Simulation summary

Crystal; Symmetry; Case; Theory; Remark; Result; experiment
SnGe4; Imma; +2.4% biaxial strain in the (100) plane, other dimensions held; SOGGA; -; density of electronic states g(E) within roughly 0.2 eV on either side of the Fermi level 0.089 states/eV per atom; -
MnCr2CuN; P4/mmm; -; LDA; doubtful; "density of electronic states g(E) within roughly 0.2 eV on either side of the Fermi level 1.318 states/eV per atom; spin polarisation near the Fermi level -13.55 %; largest single-site spin moment (m_max) 2.568 μB"; -
Sc2RuIn; P4/mmm; -; r2SCAN+SOC; -; "density of electronic states g(E) within roughly 0.2 eV on either side of the Fermi level 0.318 states/eV per atom; mean Fermi speed 6.213 10⁵ m/s"; -
Li3Al; Fm-3m; -; AM05; -; "density of electronic states g(E) within roughly 0.2 eV on either side of the Fermi level 0.411 states/eV per atom; mean Fermi speed 8.094 10⁵ m/s"; -
ZrTaIr2; Pm; -; WC; -; "density of electronic states g(E) within roughly 0.2 eV on either side of the Fermi level 0.609 states/eV per atom; mean Fermi speed 3.889 10⁵ m/s"; -
InGeTe2; R-3m; +1.5% equibiaxial strain in (0001); HSE06; -; "density of electronic states g(E) within roughly 0.2 eV on either side of the Fermi level 0.370 states/eV per atom; mean Fermi speed 8.536 10⁵ m/s; strain energy per atom 2.756 meV/atom; half-trace of the in-plane stress tensor (compression negative) 1.050 GPa"; -
BaCo2C2; I4/mmm; -; BLYP; -; density of electronic states g(E) within roughly 0.2 eV on either side of the Fermi level 0.338 states/eV per atom; -
LaAgPb; P6_3mc; -; r²SCAN; -; density of electronic states g(E) within roughly 0.2 eV on either side of the Fermi level 0.170 states/eV per atom; -
Zr3TiC; Pm-3m; -; HSEsol+SOC; -; "density of electronic states g(E) within roughly 0.2 eV on either side of the Fermi level 0.933 states/eV per atom; VRH shear modulus G 75.31 GPa; Hill Young's modulus EH 192.4 GPa; C11 249.2 GPa; C12 91.70 GPa; C44 73.09 GPa"; -
Ir2RhPt; I-4m2; -; HSE06; -; "density of electronic states g(E) within roughly 0.2 eV on either side of the Fermi level 0.773 states/eV per atom; mean Fermi speed 5.950 10⁵ m/s"; -
SrPd4Ag; F-43m; -; revTPSS; -; density of electronic states g(E) within roughly 0.2 eV on either side of the Fermi level 0.651 states/eV per atom; -
CaPtAuIn; R3m; lattice parameters set to SrPtAuIn values; HSE06; -; "density of electronic states g(E) within roughly 0.2 eV on either side of the Fermi level 0.396 states/eV per atom; mean Fermi speed 8.590 10⁵ m/s"; -
LaSc3S4; Pm-3m; -; r²SCAN; -; density of electronic states g(E) within roughly 0.2 eV on either side of the Fermi level 0.576 states/eV per atom; -
Rh3Ag2Sb; P-3m1; +1.2% equibiaxial strain in (0001); GGA-PBEsol; -; "density of electronic states g(E) within roughly 0.2 eV on either side of the Fermi level 0.901 states/eV per atom; strain energy per atom 4.984 meV/atom; half-trace of the in-plane stress tensor (compression negative) 4.212 GPa"; -
SrAg5; F-43m; at 1.5 GPa; r2SCAN+D3(BJ)+SOC; -; density of electronic states g(E) within roughly 0.2 eV on either side of the Fermi level 0.486 states/eV per atom; -
MoIr; P4/mmm; -; HSE06; -; "density of electronic states g(E) within roughly 0.2 eV on either side of the Fermi level 0.360 states/eV per atom; mean Fermi speed 9.687 10⁵ m/s"; -
Ni2CuIn4; I4/mmm; -; r²SCAN; doubtful; density of electronic states g(E) within roughly 0.2 eV on either side of the Fermi level 0.366 states/eV per atom; -
Zr4PdAu; I422; -; BLYP; -; density of electronic states g(E) within roughly 0.2 eV on either side of the Fermi level 1.172 states/eV per atom; -
PtNi2Pb; I-4m2; lattice parameters set to PtNi2Ga values; r2SCAN+rVV10; -; "density of electronic states g(E) within roughly 0.2 eV on either side of the Fermi level 0.449 states/eV per atom; mean Fermi speed 5.602 10⁵ m/s; largest single-site spin moment (m_max) 0.000 μB"; -
SnGe3C2; P3m1; under 7.5 GPa; rSCAN; -; density of electronic states g(E) within roughly 0.2 eV on either side of the Fermi level 0.132 states/eV per atom; -
Sc4Ga2N; I4/mmm; -; LDA; -; density of electronic states g(E) within roughly 0.2 eV on either side of the Fermi level 0.579 states/eV per atom; -
Ca3Ag2; P-3m1; -; r²SCAN; -; "density of electronic states g(E) within roughly 0.2 eV on either side of the Fermi level 0.844 states/eV per atom; Drude plasma energy ħω_p averaged over directions 3.914 eV; ab-plane unscreened plasma frequency 3.804 eV; c-axis Drude plasma frequency 4.124 eV; (ρλ)_avg over directions 16.52 10⁻¹⁶ Ω m²; in-plane ρ0 × λ (⊥ c) 16.88 10⁻¹⁶ Ω m²"; -
InGa4P2Sb3; R3m; under 1 GPa; LDA; -; density of electronic states g(E) within roughly 0.2 eV on either side of the Fermi level 0.034 states/eV per atom; -
SnZrSe3Te; P3m1; -; HSE06; -; density of electronic states g(E) within roughly 0.2 eV on either side of the Fermi level 0.065 states/eV per atom; -
Pt2AgAu; P2/m; (001) biaxial strain, ε∥ = +2%, ε⊥ = 0; WC; -; "density of electronic states g(E) within roughly 0.2 eV on either side of the Fermi level 0.557 states/eV per atom; mean Fermi speed 5.603 10⁵ m/s"; -
Ni2AgCuIn2; P3m1; -3% equibiaxial strain in (11-20); LDA; -; "density of electronic states g(E) within roughly 0.2 eV on either side of the Fermi level 0.451 states/eV per atom; half-trace of the in-plane stress tensor (compression negative) -7.611 GPa"; -
Zr2ZnAl3; R-3m; -; GGA-PBEsol; -; "density of electronic states g(E) within roughly 0.2 eV on either side of the Fermi level 0.500 states/eV per atom; Drude plasma energy ħω_p averaged over directions 2.638 eV; ab-plane unscreened plasma frequency 2.675 eV; c-axis Drude plasma frequency 2.563 eV; (ρλ)_avg over directions 23.68 10⁻¹⁶ Ω m²; in-plane ρ0 × λ (⊥ c) 23.07 10⁻¹⁶ Ω m²"; -
Ba2Zn; I4/mmm; -; GGA-PBEsol; -; "density of electronic states g(E) within roughly 0.2 eV on either side of the Fermi level 1.023 states/eV per atom; mean Fermi speed 4.088 10⁵ m/s; Drude plasma energy ħω_p averaged over directions 3.668 eV; ab-plane unscreened plasma frequency 3.963 eV; c-axis Drude plasma frequency 2.992 eV; (ρλ)_avg over directions 15.93 10⁻¹⁶ Ω m²"; -
ScCo2Sn; Fm-3m; at 10 GPa; r²SCAN; -; "density of electronic states g(E) within roughly 0.2 eV on either side of the Fermi level 0.338 states/eV per atom; mean Fermi speed 4.862 10⁵ m/s; spin polarisation near the Fermi level 58.27 %; largest single-site spin moment (m_max) 0.807 μB"; ScCo2Sn (Fm-3m) at ambient pressure: ordered moment = 0.55 μB (for Co, magnetization at 5 K)
NbWSbP; Imm2; -; LDA; -; "density of electronic states g(E) within roughly 0.2 eV on either side of the Fermi level 0.422 states/eV per atom; mean Fermi speed 4.675 10⁵ m/s"; -
Zr2Nb2VN5; P3m1; lattice parameters set to Ta2Nb2VN5 values; rSCAN; -; density of electronic states g(E) within roughly 0.2 eV on either side of the Fermi level 0.324 states/eV per atom; -
BaIrNiCu; R3m; +0.8% equibiaxial strain in (0001); HSE06; -; "density of electronic states g(E) within roughly 0.2 eV on either side of the Fermi level 0.275 states/eV per atom; strain energy per atom 2.367 meV/atom; half-trace of the in-plane stress tensor (compression negative) 2.263 GPa"; -